DFT (PBEsol) gives Y2ScIn3N6 (C2) a G_Hill of 99.20 GPa, a modulus of elasticity (Hill average) of 250.7 GPa and a VRH Poisson's ratio of 0.264.

PET-OMat-S+D3(BJ) (machine-learned potential) predicts that CdZn4S5 (R3m) has a G_Hill of 28.66 GPa, a modulus of elasticity (Hill average) of 75.80 GPa, a C11 of 115.2 GPa, a C12 of 49.32 GPa, a C13 of 44.43 GPa and a C33 of 134.1 GPa.

DFT (PBE) predicts that Al2NP (R3m) has a G_Hill of 52.30 GPa, a modulus of elasticity (Hill average) of 135.3 GPa, a C11 of 175.6 GPa, a C12 of 77.30 GPa, a C13 of 54.64 GPa and a C33 of 269.1 GPa.

DFT-LDA predicts that CsSc3Au2Te6 (C2/m) (remark: doubtful) has a G_Hill of 20.38 GPa, a modulus of elasticity (Hill average) of 52.28 GPa, a VRH Poisson's ratio of 0.282, a longitudinal sound speed in the polycrystalline material of 3.132 km/s, an aggregate shear-wave velocity VS of 1.724 km/s and a ΘD (elastic) of 186.6 K.

MACE-MPA-0 (machine-learned potential) gives RuCoNi (P3m1) a G_Hill of 124.5 GPa, a modulus of elasticity (Hill average) of 315.9 GPa, a C11 of 435.1 GPa, a C12 of 163.2 GPa, a C13 of 117.4 GPa and a C33 of 394.6 GPa.

GFN1-xTB (tight binding) predicts that Ge7Si5 (Cm) has a G_Hill of 38.23 GPa, a modulus of elasticity (Hill average) of 98.04 GPa, a VRH Poisson's ratio of 0.282 and a hardness (Vickers, empirical estimate) of 5.772 GPa.

MACE-MPA-0 (machine-learned potential) predicts that Ni3Ru5Ge2Si2 (Pm) has a G_Hill of 61.50 GPa, a modulus of elasticity (Hill average) of 168.1 GPa, a highest phonon frequency at q = 0 for the cell used in the calculation of 295.9 cm^-1 and a mixing energy relative to Ni4GeSi and Ru4GeSi in the Pmn21 structure of 11.90 meV per atom.

As measured, CdTe (F-43m) has a shear modulus of 14.2 GPa, a Young's modulus of 37 GPa (zincblende), a C11 of 53.5 GPa (300 K), a C12 of 36.8 GPa (298 K), a C44 of 20.18 GPa (293 K) and a Poisson's ratio of 0.41 (zincblende). DFT (PBE) gives zinc-blende CdTe (F-43m) a G_Hill of 13.33 GPa, a modulus of elasticity (Hill average) of 35.52 GPa, a C11 of 46.22 GPa, a C12 of 29.96 GPa, a C44 of 18.56 GPa and a VRH Poisson's ratio of 0.333.

DFT (PBEsol) predicts that Pb3S2Se (C2/m) has a G_Hill of 31.91 GPa, a modulus of elasticity (Hill average) of 80.88 GPa and a VRH Poisson's ratio of 0.267.

In the lab, MnNi4 (alloy, Fm-3m) shows a Young's modulus of 191 GPa (nanoindentation). MEAM (force field) predicts that MnNi4 (I4/mmm) has a G_Hill of 77.77 GPa, a modulus of elasticity (Hill average) of 203.2 GPa, a C11 of 304.8 GPa, a C12 of 78.97 GPa, a C13 of 142.4 GPa and a C33 of 238.8 GPa.

SevenNet-l3i5+D3(BJ) (machine-learned potential) predicts that LaYO2I2 (Imma) has a G_Hill of 18.36 GPa, a modulus of elasticity (Hill average) of 45.89 GPa, a highest phonon frequency at q = 0 for the cell used in the calculation of 535.4 cm^-1, a mixing energy relative to LaOI and YOI in the P4/nmm structure of 12.05 meV per atom and a VRH Poisson's ratio of 0.250.

As measured, Si (Fd-3m) has a shear modulus of 68.9 GPa, a Young's modulus of 161 GPa (polycrystal, polysilicon), a C11 of 165.64 GPa (single crystal, 298 K, pure, ultrasonic), a C12 of 64 GPa (cubic, single crystal, 298 K, adiabatic), a C44 of 80 GPa (cubic, single crystal, 298 K, adiabatic) and a Poisson's ratio of 0.22 (298 K). PET-OMat-S (machine-learned potential) gives diamond cubic Si (Fd-3m) a G_Hill of 59.64 GPa, a modulus of elasticity (Hill average) of 145.4 GPa, a C11 of 146.7 GPa, a C12 of 56.27 GPa, a C44 of 71.78 GPa and a VRH Poisson's ratio of 0.219.